When ZnMgTe₂ in R3m, No. 160 is calculated with LDA, the volume is 29.4 Å³/atom.
We ran PET-OMAD-S (machine-learned potential) on orthorhombic PbCsBr₃ in Pnma, No. 62 (-2.4% biaxial strain in the (001) plane) and found that its volume is 35.7 Å³/atom. Experiment gives unstrained PbCsBr3 (Pnma) a volume of 39.83 Å³/atom (diffraction).
We ran LDA on PbHfBa₂O₆ in P4/mmm, No. 123 and found that its volume is 14.8 Å³/atom.
When Ge₂Sb₂Se₂Te₃ in Cm, No. 8 (-1.5% biaxial strain in the (100) plane) is calculated with SevenNet-l3i5 (machine-learned potential), the volume is 29.2 Å³/atom.
When AlGaN₂ in P3m1, No. 156 is calculated with PBE, the volume is 11.2 Å³/atom.
We ran PBE+D2 on TiS2 in P-3m1 (+2.4% biaxial strain in the (0001) plane) and found that its volume is 19.9 Å³/atom. Measurements on unstrained TiS2 (P-3m1) find a volume of 19.14 Å³/atom (diffraction).
We ran MACE-MPA-0 (machine-learned potential) on Nb₂LiNaO₆ in R3, No. 146 (+0.5% biaxial strain in the (0001) plane) and found that its volume is 12.1 Å³/atom.
We ran LAK on rock-salt InN in Fm-3m and found that its volume is 13.0 Å³/atom. When InN (P63mc) is measured, the volume is 15.39 Å³/atom (diffraction).
When KInClBr in P4mm is calculated with PBE, the volume is 29.7 Å³/atom.
When AlBNSb in R3m, No. 160 is calculated with PBEsol, the volume is 14.4 Å³/atom.
We ran PBE on Ga₄AsP₃ in Amm2, No. 38 and found that its volume is 21.5 Å³/atom.
When CuAu-ordered GaInSb₂ in P4̄m2, No. 115 (-1.5% biaxial strain in the (110) plane) is calculated with PBE, the volume is 32.7 Å³/atom.
When Zr₂SrBaO₆ in Amm2, No. 38 (+1.5% biaxial strain in the (010) plane) is calculated with PBE, the volume is 15.2 Å³/atom.
When fcc Au (at 5 GPa) is calculated with MACE-MPA-0 (machine-learned potential), the volume is 17.5 Å³/atom. In experiments on Au (Fm-3m) at ambient pressure, the volume is 16.96 Å³/atom (diffraction).
When Ni₄Rh₁₀Sr₅B₁₀ in Fmmm, No. 69 is calculated with PBE, the volume is 13.5 Å³/atom.
We ran PBEsol on BiSbO₄ in P4̄m2, No. 115 (at 10 GPa) and found that its volume is 12.0 Å³/atom. When BiSbO4 (C2/c) at ambient pressure is measured, the volume is 12.86 Å³/atom (293 K, diffraction).